Within r2SCAN+SOC, Pr₂Fe₃CuB₄ in C222 is found to have a D(E) averaged from about 0.2 eV below to about 0.2 eV above EF of 0.581 states/eV per atom, a highest spin magnetic moment among all atomic sites of 1.845 μB and a largest absolute orbital contribution to an atom's magnetic moment of 0.432 μB.

ordered Hf₀.₅Ti₀.₅B₂ in Pmmm was studied in mBEEF, where its D(E) averaged from about 0.2 eV below to about 0.2 eV above EF equals 0.114 states/eV per atom.

RbFeS₂ in C2/c (lattice fixed to that of RbFeSe₂) was studied in MACE-MPA-0 (machine-learned potential), where its ω_max(Γ) of the simulation cell equals 359.5 cm⁻¹.

Within HISS, Cu₂MgGeS₂Te₂ in Fmm2 is found to have a calculated band gap Eg of 1.49 eV.

GaAl₂N₃ in P-3m1 was studied in DFT-LDA, where its calculated band gap Eg equals 2.94 eV. Measurements on GaAl2N3 (alloy, P63mc) find a band gap of 4.87 eV (film, optical transmittance and reflectance).

Within WC, CoB in P6₃/mmc (lattice fixed to that of IrB) (remark: doubtful) is found to have a D(E) averaged from about 0.2 eV below to about 0.2 eV above EF of 0.330 states/eV per atom, a mean carrier speed at the Fermi energy of 3.468 10⁵ m/s and a highest spin magnetic moment among all atomic sites of 0.000 μB.

CsNaPH in P3m1 (at 2 gigapascals) was studied in r2SCAN meta-GGA, where its unit-cell parameter a equals 4.995 Å, its c equals 4.600 Å, its mass density equals 3.138 g/cc, its mean NN distance equals 2.192 Å, its minimum distance from H to its nearest neighbors equals 1.436 Å and its distance from hydrogen to the furthest atom in its first coordination sphere equals 1.436 Å.

Na₂YSbO₄ in P2/m was studied in r2SCAN+D3(BJ), where its ΔHf equals -2.22 eV atom⁻¹.

Within r2SCANh, Mg2Pb2SnS5 in R3m (at 4 GPa) is found to have a calculated band gap Eg of 0.63 eV.

Ca₂TaNO₃ in Cmcm was studied in WC (remark: doubtful), where its hole effective mass (harmonic mean over directions) equals 0.408 m_e.

Within r2SCAN meta-GGA, Sr2AgGa in P4/mmm (remark: doubtful) is found to have a D(E) averaged from about 0.2 eV below to about 0.2 eV above EF of 0.691 states/eV per atom and a mean carrier speed at the Fermi energy of 4.243 10⁵ m/s.

Within r2SCAN+SOC, hexagonal close-packed Pt (remark: doubtful) is found to have a D(E) averaged from about 0.2 eV below to about 0.2 eV above EF of 1.440 states/eV per atom.

Within r2SCAN meta-GGA, TaMo2SiC4 in P3m1 is found to have a D(E) averaged from about 0.2 eV below to about 0.2 eV above EF of 0.120 states/eV per atom.

Within HSE06+D3, SrCaCdI₆ in P312 is found to have a mean atomic volume of 42.5 Å3/atom.

Nb₃Ru₂Mo₂ in R-3m was studied in r2SCAN meta-GGA, where its ρab (phonon-limited, 300 K) equals 38.11 μΩ·cm, its phonon-limited resistivity along the c axis at 300 K equals 48.56 μΩ·cm, its λep equals 0.943 and its mean free path of electrons at 300 K equals 2.868 nm.

AgScS₂ in P-4m2 was studied in DFT (PBEsol), where its elastic stiffness c13 equals 59.07 GPa, its elastic stiffness c33 equals 64.57 GPa, its elastic stiffness c44 equals 9.78 GPa, its Voigt-Reuss-Hill Poisson ratio ν_VRH equals 0.434, its longitudinal wave speed cL in a polycrystal equals 4.443 km/s and its aggregate shear-wave velocity VS equals 1.516 km/s.

HfPt₂ in Cmcm was studied in r2SCAN+SOC, where its D(E) averaged from about 0.2 eV below to about 0.2 eV above EF equals 0.643 states/eV per atom.

Within DFT (PBEsol), Zr₄PdAg in Cmmm is found to have a mean atomic volume of 20.0 Å3/atom.

RbCeS₂ in R-3m (uniaxial strain ∥ [1-100]: +2.4%) was studied in BEEF-vdW, where its magnetization M equals 0.25 μ_B/atom.

BSe in R-3m (at 1.5 GPa) was studied in r2SCAN+D3(BJ), where its lowest zone-center optical phonon frequency (negative if imaginary) equals 134.2 cm⁻¹.

Within SCAN+rVV10, Rb₂CaCl₂Br₂ in I4/mmm (remark: doubtful) is found to have a hole effective mass (harmonic mean over directions) of 2.176 m_e.

LiHfCu₄ in F-43m was studied in PET-OMAD-S (machine-learned potential), where its mean atomic volume equals 13.4 Å3/atom.

SnSe in R-3m was studied in BEEF-vdW (remark: doubtful: it relaxed to a cell whose proportions differ from the given one's by over 8%), where its calculated band gap Eg equals 0.30 eV. When SnSe (orthorhombic layered (GeS type), Pnma) is measured, the band gap is 0.8 eV (single crystal, 300 K, optical reflectance).

Within optB86b-vdW, InB₄PSb₂As₂ in P1 is found to have a hole effective mass (harmonic mean over directions) of 0.243 m_e.

ordered Cd₀.₅Hg₀.₅S₀.₂₅Se₀.₇₅ in P3m1 was studied in DFT (PBEsol), where its elastic stiffness c44 equals 12.58 GPa, its Voigt-Reuss-Hill Poisson ratio ν_VRH equals 0.374, its longitudinal wave speed cL in a polycrystal equals 3.290 km/s, its aggregate shear-wave velocity VS equals 1.474 km/s and its Debye characteristic temperature from elastic data equals 163.8 K.

Within r2SCAN meta-GGA, ordered Sn₀.₃₇₅Si₀.₆₂₅ in Cm is found to have a unit-cell parameter a of 13.75 Å, a b lattice parameter of 4.141 Å, a c of 7.179 Å, a mass density of 4.091 g/cc, a mean NN distance of 2.448 Å and a ∠(a, c) of the conventional cell of 99.57 degrees.

Within r2SCAN meta-GGA, ordered Mg₀.₂Zn₀.₈S₀.₈Te₀.₂ in P1 is found to have an electron band mass of 0.19 m_e.

Within optB86b-vdW, Ni₄CuAl₃ in P4/mmm is found to have a mean atomic volume of 11.7 Å3/atom.

Within DFT-LDA, VNbN2 in Pmm2 (remark: doubtful: it includes the strain energy of another functional's geometry) is found to have a ΔHf of -1.76 eV atom⁻¹.

Ti₆C in Cmmm was studied in MS-PBEl, where its mean atomic volume equals 15.7 Å3/atom.

NbCr₂Si in Ama2 (lattice fixed to that of Ta₂NbSi) was studied in HSE06 hybrid DFT, where its magnetization M equals 1.32 μ_B/atom.

Within DFT (PBEsol), InGa₅NPSb₄ in Pmm2 is found to have a D(E) averaged from about 0.4 eV below to about 0.4 eV above EF of 0.086 states/eV per atom.